Crystal	Space group	System	Theory	Remark	Result	measured
NbW₂GeSi₅	Cm	point defect Ge_W⁰ (next to 2 Ge and 8 Si), supercell size: 27 atoms, reference: pure elements	r²SCAN	-	formation enthalpy 4.8 eV	-
TaNbWVO₈	Pm	-	r²SCAN	doubtful: it includes the strain energy of another functional's geometry	E_form -2.6 eV per atom	-
InAlSSe	Pm	-	HSE06+D3(BJ)	-	theoretical band gap Eg 1.9 eV	-
lead tin selenide Pb₄SnSe₅	I4/mmm	(100)-oriented surface, 8.6-Å-thick slab	HSE06	-	electron affinity (EA) 3.5 eV	-
Na2BrF	P4/mmm	(110) surface, 14.0 Å film	rSCAN	-	theoretical band gap Eg 5.1 eV	-
ordered Sc₀.₆In₀.₄N	I4/mmm	(110)-oriented surface, 4.6-Å-thick slab	PBE	-	mean NN distance 2.186 Å; geometric slab thickness excluding atomic radii 2.405 Å; separation of the closest pair of atoms 2.104 Å	-
wurtzite BeTe	-	(112̄0)-oriented surface, 8.0-Å-thick slab	PBEsol	-	ionisation energy 5.6 eV	-
Sn₃S₂Se₄	P3m1	point defect V_Sn⁰ (site 3 of 3), supercell size: 36 atoms, reference: pure elements	PBE+D3(BJ)	doubtful	formation enthalpy 2.9 eV	-
Ga2AlAsSb2	Cm	neutral As-on-Sb antisite (site 1 of 4), 36-atom cell	PBE	-	average outward relaxation of the first-neighbor shell around the defect -0.127 Å; largest atomic shift in the host crystal 0.154 Å	-
CrB-type SrSi	-	(100)-oriented surface, 7.2-Å-thick slab	PBE	-	workfunction 3.3 eV	-
CaWO4	I41/a	-	PBE	-	average volume per atom 14 Å³ per atom	volume = 13.03 Å³/atom (diffraction)
scandium indium aluminum nitride ScInAlN₃	P3m1	(112̄0)-oriented surface, 6.3-Å-thick slab	PBE	-	mean NN distance 2.013 Å; geometric slab thickness excluding atomic radii 4.989 Å; separation of the closest pair of atoms 1.866 Å	-
Sn3GeS4Se4	P-3m1	neutral Kr interstitial, 36-atom cell, from the pure elements	r2SCAN+D3(BJ)	-	formation enthalpy 1.7 eV	-
hexagonal close-packed La	-	(101̄0)-oriented surface, 6.3-Å-thick slab	LDA	-	workfunction 3.2 eV	La (α, hexagonal, P63/mmc): work function = 3.5 eV
anti-CdCl2-type Cs₂O	-	(112̄0)-oriented surface, 8.2-Å-thick slab	SCAN	-	ionisation energy 2.0 eV	-
rhodium oxide Rh₂O₃	R3̄c	(0001)-oriented surface, 9.2-Å-thick slab	PBEsol	-	mean NN distance 1.966 Å; geometric slab thickness excluding atomic radii 7.934 Å; separation of the closest pair of atoms 1.905 Å	-
La3Pd3As4	I-43d	Zn substituting for Pd, 16.7% Zn	optB88-vdW	-	electronic DOS in a window of about ±0.4 eV centered on the Fermi energy 0.634 states/eV per atom	-
hafnium tin selenide Hf₂SnSe₆	P3̄m1	point defect P_Se (site 1 of 3), 1 out of 24	PBE+D3(BJ)	-	a 3.756 Å; cell length c 18.03 Å; average nearest-neighbor distance at the 3-coordinate dopant site 2.551 Å; change in average atomic volume -1.581 %	-
NiAs-type CrTe	-	(101̄0)-oriented surface, 14.0-Å-thick slab	PBEsol	-	mean NN distance 2.775 Å; geometric slab thickness excluding atomic radii 12.93 Å; separation of the closest pair of atoms 2.766 Å	-
TlI	Cmcm	sheet, 3 layers	rev-vdW-DF2	-	electron affinity (EA) 3.1 eV	TlI (Cmcm): electron affinity = 3 eV
ZrSnSSe₃	Cm	two-dimensional crystal, number of layers: 1	LDA	-	electron affinity (EA) 5.5 eV	-
NbSiC₂	P6₃mc	(101̄0)-oriented surface, 11.0-Å-thick slab	r2SCAN+rVV10	doubtful: it includes the strain energy of another functional's geometry	surface energy γ 1.8 J m-2	-
ordered Cd₀.₇₅Zn₀.₂₅Se	P3m1	point defect Ga_Cd (site 1 of 3), 1 out of 12	PBEsol	-	theoretical maximum bandgap in the neighbourhood of the Fermi energy 0.421 eV; theoretical energy gap between occupied and unoccupied states 0.000 eV	-
cadmium zinc tin oxide CdZn₃Sn₂O₈	Imm2	point defect Snᵢ⁰, supercell size: 28 atoms, reference: pure elements	vdW-DF-cx	doubtful: it includes the strain energy of another functional's geometry	formation enthalpy 3.7 eV	-
Pt2NiPd2	Cm	-	PBEsol	-	mean interatomic distance between nickel and its 12 nearest neighbouring atoms 2.698 Å; mean interatomic distance between palladium and its 12 nearest neighbouring atoms 2.709 Å	-
Al2AsBi	R3m	(11-20) surface, 8.6 Å film	r²SCAN	doubtful: it includes the strain energy of another functional's geometry	surface energy γ 0.5 J m-2	-
Pt6Au5Zn	P-6m2	-	PBEsol	-	a 2.784 Å; cell length c 27.99 Å	-
hafnium niobium carbide Hf₄NbC₅	I4/mmm	-	PET-OMat-S (machine-learned potential)	-	Voigt–Reuss–Hill shear modulus 175.9 GPa; Hill Young's modulus EH 424.9 GPa; C11 472.0 GPa; C12 149.6 GPa; C13 104.5 GPa; C33 520.5 GPa	-
WSSe	Cm	sheet, 3 layers	PBE+D3(BJ)	-	theoretical band gap Eg 1.1 eV	WSSe (P3m1): optical gap = 1.89 eV (film, 1 layer, 4 K, reflectance contrast and photoluminescence)
alpha-cristobalite SiO₂	P4₁2₁2	point defect B_Si, 25% B doping	PBE+D3	-	net spin magnetic moment per cell 1 μ_B; maximum atom-resolved spin moment 0.141 μ_B	-
α-Co	-	(0001)-oriented surface, 18.1-Å-thick slab	PW91	-	net spin moment 1.6 Bohr magnetons per atom	-
In2GaSb3	Imm2	-	PET-OMAD-S (machine-learned potential)	-	compression modulus 45 GPa	-